Within HSE06, LiHf2N3 [P-3m1] is found to have a calculated band gap of 2.9 eV. Within PBEsol+DMFT, layered perovskite Sr2MoO4 [I4/mmm] (+1% uniaxial strain along [001]) is found to have a largest long-lived d-shell local moment in the paramagnetic state of 0.798 Bohr magnetons, a largest instantaneous d-shell magnetic moment of 1.832 Bohr magnetons and a quasiparticle mass enhancement of 1.940. In the lab, HfSe2 (P-3m1) shows a band gap of 1.1 eV. CdI2-type hafnium diselenide was studied in rev-vdW-DF2, where its calculated band gap equals 0.3 eV. Within TPSS, AlGa<sub>5</sub>P<sub>4</sub>As<sub>2</sub> [Cm] (remark: doubtful) is found to have a conduction-band effective mass of 0.13 m_e. Within PBEsol, FeMnNbSc [P4<sub>2</sub>/mmc] (+1.5% (001) biaxial strain) is found to have an a-axis length of 4.377 Å, a lattice parameter c of 6.008 Å, a theoretical density of 7.173 g/cm³, a mean NN distance of 2.655 Å, a minimum distance from Mn to its nearest neighbors of 2.655 Å and a longest Mn bond length in the first coordination shell of 2.655 Å. Nb3VO10 [P1] (+0.8% biaxial strain in the (001) plane) was studied in r²SCAN, where its a-axis length equals 4.871 Å, its unit-cell edge length b equals 5.560 Å, its lattice parameter c equals 6.706 Å, its theoretical density equals 4.946 g/cm³, its mean NN distance equals 1.816 Å and its minimum distance from Nb to its nearest neighbors equals 1.773 Å. Within PBEsol, Ga<sub>4</sub>Al<sub>2</sub>SbPAs<sub>4</sub> [Cm] (remark: without LO-TO splitting) is found to have a highest phonon wavenumber at q = 0 (without LO–TO splitting) of 406 1/cm. GaBN<sub>2</sub> [P-4m2] (+2% strain along the [110] axis, no transverse cell relaxation) was studied in SCAN+rVV10, where its E(ε) − E(0) equals 3.745 meV atom⁻¹ and its axial stress under uniaxial loading (tensile positive) equals 8.181 GPa. Ag<sub>3</sub>AuBa<sub>2</sub>Ge<sub>4</sub> [P-4m2] was studied in BEEF-vdW, where its calculated band gap equals 0.0 eV. Cu<sub>4</sub>Ni<sub>5</sub>Co [P4/mmm] was studied in PET-OMat-S (machine-learned potential), where its volume per atom equals 11 Å³ per atom. WTa<sub>3</sub> [Immm] was studied in PET-OMat-S (machine-learned potential), where its G<sub>Hill</sub> equals 55.70 GPa, its E<sub>Hill</sub> equals 153.3 GPa, its VRH Poisson's ratio equals 0.376, its longitudinal acoustic velocity (polycrystalline average) equals 4.053 km s⁻¹, its transverse elastic wave velocity in the polycrystal equals 1.807 km s⁻¹ and its Debye temperature derived from elastic moduli equals 233.0 K. As measured, unstrained CdF2 (cubic fluorite, Fm-3m) has a band gap of 8.0 eV. cotunnite-type cadmium fluoride (lattice fixed to that of CaF<sub>2</sub>) was studied in HSE06, where its calculated band gap equals 4.7 eV. Within r2SCAN+D3(BJ), C<sub>10</sub>H<sub>6</sub>Ga<sub>2</sub>F<sub>4</sub>N<sub>4</sub> [C2/m] (remark: doubtful) is found to have a hole effective mass (harmonic mean over directions) of 5.133 m_e. Within PBEsol, Pd2CuGa [P4/mmm] (-0.8% biaxial strain in the (001) plane) is found to have a density of states N(E) averaged over approximately E<sub>F</sub> ± 0.2 eV of 0.185 states/eV per atom, a mean Fermi speed of 6.042 10⁵ m/s, an E(ε) − E(0) of 1.089 meV atom⁻¹ and a mean in-plane stress (negative in compression) of -1.476 GPa. RuSrTeO<sub>6</sub> [P312] (-1.5% (0001) biaxial strain) was studied in PBEsol, where its volume per atom equals 14 Å³ per atom. SnCdPb<sub>2</sub>S<sub>4</sub> [Pmm2] was studied in SCAN, where its E<sub>f</sub> equals -0.5 eV per atom. Within HSE06, Al<sub>2</sub>Sc<sub>3</sub>Y<sub>3</sub>N<sub>8</sub> [R3m] is found to have a calculated band gap of 1.1 eV. NbBSe [R-3m] was studied in r2SCAN+rVV10, where its E<sub>f</sub> equals -0.9 eV per atom. Within PBEsol+DMFT, VGaSe<sub>4</sub> [P2<sub>1</sub>2<sub>1</sub>2] is found to have a largest long-lived d-shell local moment in the paramagnetic state of 0.853 Bohr magnetons, a largest instantaneous d-shell magnetic moment of 2.038 Bohr magnetons and a quasiparticle mass enhancement of 1.645. MnGe<sub>4</sub>S<sub>5</sub> [I4] (lattice fixed to that of MnGe<sub>4</sub>Se<sub>5</sub>) was studied in PBEsol+U+SOC, where its magnetic moment equals 0.5 μ_B/atom. RhTlS<sub>2</sub> [R3m] was studied in HSE06, where its conduction-band effective mass equals 0.40 m_e. C<sub>5</sub>H<sub>5</sub>BrClN [Pca2<sub>1</sub>] (pressurized to 1 GPa) was studied in PET-OMat-S+D3(BJ) (machine-learned potential) (remark: without LO-TO splitting), where its highest phonon wavenumber at q = 0 (without LO–TO splitting) equals 3177 1/cm. C<sub>5</sub>H<sub>5</sub>NTe<sub>3</sub> [P-1] (pressurized to 1.5 GPa) was studied in rVV10, where its longest N bond length in the first coordination shell equals 1.378 Å and its relative volume variation equals -8.654 %. As measured, unstrained NpSi2 (tetragonal, C_c (ThSi2 type), I41/amd) has a density of 9.03 g/cm³ (calculated from lattice constants, X-ray). neptunium disilicide [C2/c] (+3.6% axial strain in the [010] direction) was studied in PBEsol, where its a-axis length equals 5.504 Å, its unit-cell edge length b equals 5.678 Å, its lattice parameter c equals 7.428 Å, its theoretical density equals 9.000 g/cm³, its mean NN distance equals 2.512 Å and its minimum distance from Np to its nearest neighbors equals 2.974 Å. Within r²SCAN, Ga<sub>4</sub>Cu<sub>4</sub>Pd<sub>4</sub>Ti<sub>2</sub>ZrHf [I-42m] (pressurized to 2.5 GPa) is found to have an a-axis length of 6.075 Å, a lattice parameter c of 12.71 Å, a theoretical density of 9.380 g/cm³, a mean NN distance of 2.637 Å, a minimum distance from Hf to its nearest neighbors of 2.698 Å and a longest Hf bond length in the first coordination shell of 3.200 Å. Measurements on Co2FeSi (Fm-3m) find an ordered moment of 2.6 μB (L2_1 full Heusler, for Fe, 300 K, XMCD at L2). Co2FeSi [Fm-3m] was studied in r²SCAN, where its density of states N(E) averaged over approximately E<sub>F</sub> ± 0.4 eV equals 0.331 states/eV per atom, its spin polarization near E<sub>F</sub> equals -11.46 % and its largest on-site spin moment equals 3.054 Bohr magnetons. Sc3RhGaAl2SnGe [Pm] was studied in PBEsol+DMFT, where its calculated band gap equals 0.0 eV. CaAg2Ga3 [P6/mmm] was studied in PET-OMAD-S (machine-learned potential), where its second-order elastic constant C<sub>44</sub> equals 28.08 GPa, its VRH Poisson's ratio equals 0.292, its longitudinal acoustic velocity (polycrystalline average) equals 4.046 km s⁻¹, its transverse elastic wave velocity in the polycrystal equals 2.191 km s⁻¹ and its Debye temperature derived from elastic moduli equals 274.1 K. C<sub>5</sub>H<sub>12</sub>Te<sub>4</sub> [I-4] was studied in HSE06, where its calculated smallest valence-to-conduction band gap at the same k-point equals 3.324 eV. Within MACE-MPA-0 (machine-learned potential), Sc2PAs [R-3m] is found to have an E<sub>f</sub> of -1.4 eV per atom. In the lab, Cu2GeS3 (Cc) shows a band gap of 1.59 eV (exciton photoluminescence). Within vdW-DF-C09, monoclinic copper germanium sulfide [Cc] is found to have a calculated band gap of 0.3 eV. Within LDA, Sn<sub>4</sub>CuCoNi<sub>2</sub> [P-3m1] is found to have a density of states N(E) averaged over approximately E<sub>F</sub> ± 0.2 eV of 0.615 states/eV per atom.